First-principles data

CsKBe$_2$Br$_6$ (cesium potassium beryllium bromide) in Cm, No. 8, -0.75% biaxial strain in the (100) plane / mBEEF / atomic volume 33.5 A^3/atom
Tl2PbI3Cl in Cm / r2SCAN meta-GGA / atomic volume 44.1 A^3/atom
PbRu$_2$O$_6$ (lead ruthenium oxide) in P$\bar{3}$1m, No. 162 / r2SCAN meta-GGA / atomic volume 13.3 A^3/atom
Y3SnC in Pm-3m / optB88-vdW / atomic volume 23.5 A^3/atom
Ti-Fe-In compound Ti$_3$Fe$_2$In in P4/mmm, No. 123 / r²SCAN+rVV10 / atomic volume 14.7 A^3/atom
Cd4Zn2Se2Te3S in P1, +2% biaxial strain in the (100) plane / Stillinger-Weber (force field) / atomic volume 29.0 A^3/atom
AgInTe2 in I-42d / r²SCAN+SOC / atomic volume 34.1 A^3/atom [experiment: volume = 33.02 Å³/atom (diffraction)]
CdMgSSe in P3m1 / MS-B86bl / atomic volume 26.5 A^3/atom
CuBS2 in I-42d, +0.75% biaxial strain in the (100) plane / r2SCAN meta-GGA / atomic volume 14.2 A^3/atom
NbRuSb half-Heusler, -2.4% biaxial strain in the (001) plane / DFT (PBEsol) / atomic volume 18.7 A^3/atom
Al$_2$Te$_3$ (aluminum telluride) in Imm2, No. 44 / r2SCAN meta-GGA / atomic volume 32.7 A^3/atom
LaAlSeS in Pm, +1.6% biaxial strain in the (001) plane / DFT (PBEsol) / atomic volume 23.3 A^3/atom
NbGe$_2$ (niobium germanide) in Fddd, No. 70 / rev-vdW-DF2 / atomic volume 16.6 A^3/atom
CuAlO$_2$ (copper aluminum oxide) in C2/m, No. 12 / MACE-MPA-0 (machine-learned potential) / atomic volume 10.3 A^3/atom [experiment: CuAlO2 (R-3m): volume = 10.04 Å³/atom (diffraction)]
TlAsS2 in R3m / r²SCAN+SOC / atomic volume 23.3 A^3/atom [experiment: TlAsS2 (P21/c): volume = 25.61 Å³/atom (diffraction)]
Mo3WO12 in P1, +1.5% biaxial strain in the (001) plane / r²SCAN+SOC / atomic volume 13.4 A^3/atom
GeSiC in Imm2, -3% uniaxial strain along [100] / WC / atomic volume 14.1 A^3/atom
HgInAt4 in I-4 / r2SCAN meta-GGA / atomic volume 47.8 A^3/atom
Ta-W compound Ta$_5$W in P$\bar{3}$m1, No. 164, at 16 GPa / DFT-LDA / atomic volume 15.7 A^3/atom
SrCa$_2$In$_2$As$_4$ (strontium calcium indium arsenide) in C2/m, No. 12 / r2SCAN meta-GGA / atomic volume 29.2 A^3/atom
Ca2ZnO2I2 in C2/m / DFT (PBEsol) / atomic volume 21.9 A^3/atom
Ba₂AuN in R3̄m / PBEsol+D3(BJ) / atomic volume 25.9 A^3/atom
RuNi3 in I4/mmm / HSE06 hybrid DFT (remark: doubtful: the cells may be in different spin or electronic states, so their differences needn't come from the stated change) / atomic volume 11.1 A^3/atom
CdAsS$_2$Br in C2/m, No. 12 / r2SCAN meta-GGA / atomic volume 24.2 A^3/atom